Computed values

In experiments on unstrained AuSn (P63/mmc), the volume is 22.35 Å³/atom (diffraction). According to AM05, delta-AuSn (under biaxial strain of -2% in the (0001) plane) has a volume of 22.3 Å³ per atom.
At the DFT-PBEsol level, rhombohedral Al6CoNi (space group R3m) shows a volume of 14.3 Å³ per atom.
At the DFT-r2SCAN level, orthorhombic ordered W0.6Mo0.4 (space group Fmmm) (+1.5% axial strain in the [001] direction) shows a volume of 16.0 Å³ per atom.
According to rev-vdW-DF2, monoclinic S8TaTiVZr (space group P2/m) has a volume of 19.5 Å³ per atom.
Experimentally, Ag3Sn (Pmmn) has a volume of 18.49 Å³/atom (diffraction). According to DFT-PBEsol, epsilon-Ag3Sn (space group Pmmn) has a volume of 18.0 Å³ per atom.
At the r2SCAN+D3(BJ) level, trigonal NbPt2SSe5 (space group P3m1) (pressure: 1 GPa) shows a volume of 20.8 Å³ per atom.
At the PET-OMAD-S (machine-learned potential) level, rhombohedral Pb7Se3Te4 (space group R-3m) shows a volume of 31.2 Å³ per atom.
According to DFT-r2SCAN, hexagonal CCsO5Pu (space group P6_3/mmc) has a volume of 17.0 Å³ per atom.
At the DFT-HSE06 level, Sc4CuO7 (space group C2/m) shows a volume of 11.0 Å³ per atom.
Measurements on Bi2Te3 (R-3m) find a volume of 33.95 Å³/atom (diffraction). At the HSE06+D3 level, trigonal Bi2Te3 (space group P-3m1) shows a volume of 35.6 Å³ per atom.
At the r2SCAN+D3(BJ) level, hexagonal NbSe6Te2W3 (space group P-6m2) shows a volume of 21.9 Å³ per atom.
At the DFT-r2SCAN level, orthorhombic Be2HgSeTe2 (space group C222) shows a volume of 22.5 Å³ per atom.
At the DFT-r2SCAN level, Mg2Ta3O8 (space group C2/m) shows a volume of 11.8 Å³ per atom.
Measurements on ZrTe (P-6m2) find a volume of 23.63 Å³/atom (diffraction). According to DFT-r2SCAN, ZrTe (space group P-6m2) has a volume of 24.3 Å³ per atom.
Measurements on unstrained TiAl2 (Cmmm) find a volume of 16.09 Å³/atom (diffraction). At the DFT-PBEsol level, TiAl2 (space group I41/amd) (+2% biaxial strain in the (001) plane) shows a volume of 16.0 Å³ per atom.
At the DFT-r2SCAN level, monoclinic FeHgO (space group C2/m) (AFM, alternating (010) planes) (remark: doubtful: the cells may differ in a second way, such as a distortion that only some of them made, so their differences needn't come from the stated change) shows a volume of 17.8 Å³ per atom.
At the DFT-HSE06 level, tetragonal BiIn4S3 (space group I4/mmm) (pressure: 6 GPa) shows a volume of 22.6 Å³ per atom.
Experimentally, unstrained CuInO2 (R-3m) has a volume of 13.60 Å³/atom (diffraction). At the SevenNet-l3i5+D3(BJ) (machine-learned potential) level, 3R-CuInO2 (-1% axial strain in the [1-100] direction) shows a volume of 13.8 Å³ per atom.
According to SevenNet-0 (machine-learned potential), tetragonal Co2Ga3Mn (space group P4/mmm) (remark: doubtful: it relaxed to a cell whose proportions differ from the given one's by over 8%) has a volume of 12.4 Å³ per atom.
In experiments on HgIn2S4 (Fd-3m), the volume is 22.57 Å³/atom (diffraction). According to SevenNet-0+D3(BJ) (machine-learned potential), tetragonal HgIn2S4 (space group I-4) has a volume of 25.5 Å³ per atom.
According to LAK, trigonal ordered In0.5Ga0.5P0.25Sb0.75 (space group P3m1) (pressure: 6 GPa) has a volume of 28.4 Å³ per atom.
According to DFT-r2SCAN, trigonal Au3CuIn2Sn3 (space group P3m1) has a volume of 22.9 Å³ per atom.
In the lab, CdSe (P63mc) shows a volume of 28.05 Å³/atom (diffraction). According to PET-MAD-S 1.6 (machine-learned potential), zinc-blende CdSe (space group F-43m) has a volume of 28.9 Å³ per atom.
According to DFT-PBEsol, PdCoNi4 (space group Pmmm) has a volume of 11.2 Å³ per atom.
According to MACE-MPA-0 (machine-learned potential), Ni3Rh3Al2 (space group Pmmm) has a volume of 12.7 Å³ per atom.
According to SevenNet-l3i5 (machine-learned potential), Rb4NaLiB2P4 (space group Cm) has a volume of 29.6 Å³ per atom.
At the PET-OMAD-S (machine-learned potential) level, orthorhombic Al3MgRh4 (space group Cmmm) (under biaxial strain of +1% in the (001) plane) shows a volume of 13.6 Å³ per atom.
At the MACE-MPA-0 (machine-learned potential) level, orthorhombic Al2N3Sc (space group Amm2) shows a volume of 11.1 Å³ per atom.
According to TM, monoclinic La2O6PtZn (space group P2_1/c) has a volume of 12.6 Å³ per atom.
At the DFT-HSE06 level, trigonal Hf3N6WZr2 (space group P3m1) shows a volume of 11.4 Å³ per atom.
According to MS2, orthorhombic Co5Pb (space group Cmmm) (remark: doubtful) has a volume of 12.9 Å³ per atom.
At the DFT (LDA) level, tetragonal ordered Cd0.25Zn0.75Te (space group I-42m) shows a volume of 28.0 Å³ per atom.